Task: estimate the DFT (r2SCAN) result for the (211) facet of A15 V3Pd.
Answer: specific surface energy 2.45 J/m^2

Q: What does r2SCANh give for Sr7Mg16PdP16 in #8 (no spin)?
A: The calculated bandgap is 0.16 eV.

Q: What does hybrid DFT (HSE06) give for α-AgGaO2?
A: The calculated direct band gap is 3.45 eV, the calculated band-gap energy (incl. SOC) is 2.02 eV, the density is 7.23 g/cm^3 and the signed distance to the hull of all other phases (positive above) is -36 meV per atom.
When it is measured, the optical gap is 2.4 eV (powder, optical onset). When AgGaO2 (β, cristobalite structure, Pna21) is measured, the band gap is 2.18 eV.

Task: estimate the DFT (r2SCAN) result for YB6 in Pm-3m.
Answer: V/N 9.8 Å^3/atom

Task: estimate the DFT (r2SCAN) result for Sc5As2 in #15.
Answer: maximum local magnetic moment 0.23 μB, net magnetization 0.11 T, unsigned degree of spin polarisation at E_F 4 % and FM stabilisation energy against the most favourable competing order 7 meV per magnetic atom

Q: What does RPBE give for the (102) facet of LaNiBiO in #129?
A: The H adsorption energy (RPBE) is 0.16 eV, the S adsorption energy (RPBE) is -1.007 eV and the hydrogen adsorption energy minus sulfur adsorption energy calculated with the RPBE functional is 1.17 eV.

Q: What does DFT (r2SCAN) give for Ca23NiHf4O32 in #65?
A: The modulus of rigidity (G) is 73 GPa and the tensile modulus is 180 GPa.

Task: estimate the hybrid DFT (HSE06) result for O3-NaRhO2 in #166.
Answer: calculated bandgap 3.22 eV
Experimentally, it has a band gap of 1.8 eV (298 K, UV-vis diffuse reflectance).